crystal & space group & system & observed & method & remark & result \\
\hline
HfWCN & P3m1 & point defect $\mathrm{Nb_{Hf}}$, 1 of 9 replaced & - & GGA-PBE & - & average DOS within approximately ±0.4 eV of the Fermi level 0.369 states/eV per atom \\
TiSnS$_{4}$ & P2/m & two-dimensional structure, layer number N = 1 & - & PET-OMAD-S (machine-learned potential) & doubtful: it includes the strain energy of another functional's geometry & E$_{f}$ -0.82 eV/atom \\
γ-TaNO & - & (001) surface, slab thickness = 19.2 Å & - & GGA-PBE & - & E$_{vac}$ − E$_{CBM}$ 4.34 eV \\
La$_{2}$Zn$_{17}$ & R$\bar{3}$m & point defect $\mathrm{Hf_{La}}$, 1 of 4 replaced & - & r²SCAN & - & lattice parameter a 8.935 Å; cell length c 13.04 Å; average bond length at the dopant site (19 nearest neighbors) 3.232 Å; relative change in volume per atom -2.813 % \\
Sn$_{2}$CGe & R3m & neutral point defect $\mathrm{V_{Sn}}$ (3-fold site), 28 atoms per supercell, pure elements as reference & - & GGA-PBEsol & doubtful: it includes the strain energy of another functional's geometry & ΔE$_{f}$ 2.38 eV \\
monoclinic VPtSe2Te2 & Cm & - & - & vdW-DF-cx & - & average DOS within approximately ±0.2 eV of the Fermi level 0.499 states/eV per atom; spin polarization near E$_{F}$ 40.26 %; largest on-site spin moment 1.118 Bohr magnetons \\
Mo & Im-3m & (110) surface, 17.9 Å film & work function 4.95 eV ((110) face) & GGA-PBEsol & - & WF 4.66 eV \\
ordered W$_{0.5}$Mo$_{0.5}$GeSi & Cmmm & (100) surface, slab thickness = 7.0 Å & - & GGA-PBE & - & specific surface energy 1.86 J m⁻² \\
Ta$_{2}$C & R$\bar{3}$m & - & Ta2C (hexagonal): band gap 0 eV (metallic, no gap) & GGA-PBEsol & - & calculated E$_{g}$ 0.00 eV \\
hexagonal Laves phase ScOs$_{2}$ & - & - & a = 5.188, c = 8.505 Å (MgZn2 type (C14)) & r²SCAN & - & lattice parameter a 5.163 Å; cell length c 8.583 Å; density ρ 14.26 g/cm³; mean nearest-neighbour distance 2.692 Å; minimum distance between any two atoms 2.487 Å \\
CaMg$_{9}$Fe$_{2}$ & P6/mmm & - & - & MACE-MPA-0 (machine-learned potential) & - & C$_{44}$ 18.81 GPa; highest phonon frequency at q = 0 for the cell used in the calculation 251.2 cm⁻¹; VRH Poisson's ratio 0.261; longitudinal sound speed in the polycrystalline material 5.116 km/s; speed of sound (shear waves, polycrystal) 2.908 km/s; elastic-constant Debye temperature T$_{D}$ 345.9 K \\
NaAuSe & P6$_{3}$/mmc & (11$\bar{2}$0) surface, slab thickness = 8.8 Å & - & PET-OMAD-S (machine-learned potential) & - & specific surface energy 0.14 J m⁻² \\
stishovite (SiO2) & P42/mnm & (001) surface, 4.0 Å film & SiO2 (amorphous, fused silica): mean surface energy 0.3 J/m² (approximate, solid-vapour) & MACE-MPA-0+D3(BJ) (machine-learned potential) & - & specific surface energy 3.15 J m⁻² \\
ordered Hg$_{0.5}$Zn$_{0.5}$S & P3m1 & - & - & DFT-LDA & - & directionally averaged hole effective mass (harmonic mean) 0.181 m0 \\
ZrTiO4 & Pmc21 & Cl substituting for O (next to 1 Ti and 2 Zr), 1 in 16 & - & RPBE & - & total spin moment per cell 1 Bohr magnetons; largest on-site spin moment 0.401 Bohr magnetons \\
Ta3N5 & Cmcm & (001) surface, 5.1 Å film & - & GGA-PBEsol & - & specific surface energy 2.08 J m⁻² \\
ordered PtS$_{0.5}$SeTe$_{0.5}$ & P3m1 & - & - & r²SCAN & - & average DOS within approximately ±0.4 eV of the Fermi level 0.254 states/eV per atom \\
ordered Ga$_{0.5}$Al$_{0.5}$As & Cm & point defect $\mathrm{Se_{As}}$ (site 1 of 4), with 12.5% selenium, at -0.8% equibiaxial strain parallel to the (100) plane ({0001} in the hexagonal setting) & - & GGA-PBEsol & - & lattice parameter a 14.99 Å; lattice parameter b 3.983 Å; cell length c 6.884 Å; average bond length at the dopant site (4 nearest neighbors) 2.539 Å; relative change in volume per atom 0.712 % \\
YFePt$_{4}$ & P$\bar{6}$m2 & - & - & SevenNet-0 (machine-learned potential) & - & polycrystalline shear modulus in the Voigt-Reuss-Hill approximation 45.12 GPa; VRH Young's modulus 123.9 GPa; C$_{11}$ 217.2 GPa; C$_{12}$ 128.7 GPa; C$_{13}$ 119.9 GPa; C$_{33}$ 302.9 GPa \\
zinc-blende TiC & F-43m & (110) surface, 5.0 Å film & TiC (Fm-3m): mean surface energy 1.19 J/m² (face) & SevenNet-l3i5 (machine-learned potential) & - & specific surface energy 1.86 J m⁻² \\
ε-MoO$_{3}$ & - & two-dimensional structure, 3-layer slab & MoO3 (Pnma): ionisation energy 9.5 eV & HSEsol & - & ionization energy 9.63 eV \\
NaOH & Pbcm & neutral point defect $\mathrm{V_{O}}$, cell size N$_{atoms}$ = 24 & - & GGA-PBEsol & - & calculated largest gap near E$_{F}$ 3.778 eV; calculated E$_{gap}$ (HOMO-LUMO) 3.778 eV \\
orthorhombic SnSe & Pnma & two-dimensional structure, 2-layer slab & SnSe (alpha phase monolayer, staggered black-phosphorus type, Pnma): band gap 2.12 eV (monolayer, film, 4.2 K, scanning tunneling spectroscopy) & HSE06@PBE & - & calculated E$_{g}$ 1.27 eV \\
MnZnS2 & P3m1 & - & - & DFT-LDA & not the ground state & largest on-site spin moment 4.411 Bohr magnetons \\
GeSb2S2Te2 & R3m & sheet, 1 layer & - & rev-vdW-DF2 & doubtful & ionization energy 5.31 eV \\
InGa$_{4}$AlP$_{6}$ & P3m1 & point defect $\mathrm{Ti_{Ga}}$ (site 1 of 4), 1 of 12 replaced & - & DFT-LDA & - & total spin moment per cell 0.997 Bohr magnetons; largest on-site spin moment 0.568 Bohr magnetons \\
PdTa2S3Se3 & Cm & sheet, 2 layers & - & r²SCAN & - & calculated E$_{g}$ 0.00 eV \\
HfNbW2C3 & R3m & molybdenum atom occupying a niobium lattice site (Mo_Nb), 1 in 4 & - & optB88-vdW & - & average DOS within approximately ±0.4 eV of the Fermi level 0.341 states/eV per atom \\
ordered TiGa$_{0.5}$Al$_{0.5}$ & Pmmm & (110) surface, slab thickness = 6.9 Å & - & GGA-PBEsol & - & mean nearest-neighbour distance 2.730 Å; distance between the top and bottom atomic planes of the slab 4.777 Å; minimum distance between any two atoms 2.701 Å \\
NaBH4 & P42/nmc & (001) surface, 5.8 Å film & - & GGA-PBEsol & - & calculated E$_{g}$ 5.81 eV \\
B2 LiHg & - & - & - & optB88-vdW & - & average DOS within approximately ±0.4 eV of the Fermi level 0.330 states/eV per atom \\
CsGaS$_{2}$-mC16 & - & (001) surface, slab thickness = 8.3 Å & - & GGA-PBE & - & calculated minimum direct band gap 2.586 eV \\